Computed values

CuAgI2 (P-4m2)
functional: PBEsol
volume: 30 Å³/atom

In2GaAlP4 (R3m)
functional: LDA
volume: 22 Å³/atom

β-magnesium hydride (Pa-3)
functional: PBEsol
volume: 9 Å³/atom
expt.: MgH2 (P42/mnm): volume 10.27 Å³/atom (diffraction)

LiRhCuBi (F-43m)
functional: PBEsol
volume: 16 Å³/atom

ordered NbAs0.5P0.5 (Cm), -2% strain applied along the [001] axis
functional: PET-OMat-S (machine-learned potential)
volume: 17 Å³/atom

MgLa2WO6 (R-3), under biaxial strain of +3.6% in the (11-20) plane
functional: PBE
volume: 13 Å³/atom

Pb4SeSTe2 (P4/mmm)
functional: PBEsol
volume: 30 Å³/atom

Ba2CoAlF9 (P2_1)
functional: PBE+U
volume: 15 Å³/atom

GeSi8C3 (Cm), -1% strain applied along the [001] axis
functional: GFN1-xTB (tight binding)
volume: 17 Å³/atom

yttria (Y2O3) (P6/mmm), initialized in the P-62m phase
functional: PBE
volume: 19 Å³/atom
expt.: Y2O3 (Ia-3): volume 14.89 Å³/atom (diffraction)

alpha-cristobalite SiO2 (P41212)
functional: PBEsol
volume: 15 Å³/atom
expt.: volume 14.36 Å³/atom (301 K, diffraction)

Ti2Mo2CN (I-4m2), P = 3 GPa
functional: PBE
volume: 13 Å³/atom

Pb2HfTiO6 (R3m)
functional: PBEsol
volume: 13 Å³/atom

ordered Zn0.875Mg0.125 (P-6m2)
functional: PET-OMat-S (machine-learned potential)
volume: 16 Å³/atom

Th2Co17 (R-3m), +3% strain applied along the [11-20] axis
functional: PBEsol
volume: 13 Å³/atom

Sr2FeO2Br2 (I4/mmm)
functional: PBE+D3(BJ)
volume: 19 Å³/atom